Computed values

With PET-OMAD-S+D3(BJ) (machine-learned potential), we obtain for ordered AlSe0.75S0.25 [P3m1] an average volume per atom of 23 Å³ per atom.

With PET-OMat-S (machine-learned potential), we obtain for Si2GeN4 [P21/m] (+1% uniaxial strain along [100]) an average volume per atom of 11 Å³ per atom.

With PBE, we obtain for GaAlNAs [P3m1] an average volume per atom of 17 Å³ per atom.

With PBEsol, we obtain for Mg4ZrGeO8 [C2/m] an average volume per atom of 11 Å³ per atom.

With PBE, we obtain for Ru2Si [P63/mmc] an average volume per atom of 13 Å³ per atom.

With SevenNet-l3i5 (machine-learned potential), we obtain for CaHfO2S [P4/mmm] (under an applied pressure of 3 GPa) an average volume per atom of 17 Å³ per atom.

With r2SCAN, we obtain for PbSiGe2 [P-4m2] an average volume per atom of 26 Å³ per atom.

Calculations on Y2CdZrO6 [P2_1/c] (uniaxial [100] strain of +1.5%) with PBE yield an average volume per atom of 14 Å³ per atom.

Calculations on GaAl2As3 [I-4m2] with PET-MAD-S 1.6 (machine-learned potential) yield an average volume per atom of 23 Å³ per atom.

Calculations on MgZnSn2O6 [R3] with SevenNet-0 (machine-learned potential) yield an average volume per atom of 12 Å³ per atom.

Calculations on Au2CuInSn4 [P2/m] with PBEsol yield an average volume per atom of 23 Å³ per atom.

With PBE, we obtain for In2Al2PBi3 [Pmm2] an average volume per atom of 33 Å³ per atom.

Calculations on MgZn2O3 [P6_3mc] with rigid-ion Morse (force field) yield an average volume per atom of 12 Å³ per atom.

With PBE, we obtain for Li2TaNbO6 [R-3] (under an applied pressure of 5 GPa) an average volume per atom of 11 Å³ per atom.

With PBE+D3(BJ), we obtain for ordered In0.5Ga0.5Sb [P3m1] an average volume per atom of 32 Å³ per atom.

With rVV10, we obtain for BaPd2PGe [P4mm] an average volume per atom of 21 Å³ per atom.

Calculations on ordered Sn0.2Si0.3Ge0.5 [I-4m2] with vdW-DF yield an average volume per atom of 27 Å³ per atom.

With PBEsol, we obtain for PdAuAgBi [R-3m] (under an applied pressure of 10 GPa) an average volume per atom of 17 Å³ per atom.

Calculations on Fe3Co4Ni2Sn3 [P-3m1] with PBE yield an average volume per atom of 13 Å³ per atom.

Calculations on B2 RuAl [Pm-3m] (-1.2% uniaxial strain along [110]) with PBE yield an average volume per atom of 13 Å³ per atom. In experiments on unstrained RuAl (Pm-3m), the volume is 13.39 Å³/atom (diffraction).

Calculations on hexagonal Ag2O [P-3m1] (+2% uniaxial strain along [11-20]) with PBE+D4 yield an average volume per atom of 14 Å³ per atom. In the lab, unstrained Ag2O (Pn-3m) shows a volume of 17.98 Å³/atom (diffraction).

With LDA, we obtain for HgCdSeTe [R3m] an average volume per atom of 30 Å³ per atom.

With MEAM (force field), we obtain for Fe3Co2Ni7 [Amm2] (uniaxial [001] strain of +2%) an average volume per atom of 11 Å³ per atom.

Calculations on Co3Au3Al2 [Fmmm] with MACE-MPA-0 (machine-learned potential) yield an average volume per atom of 14 Å³ per atom.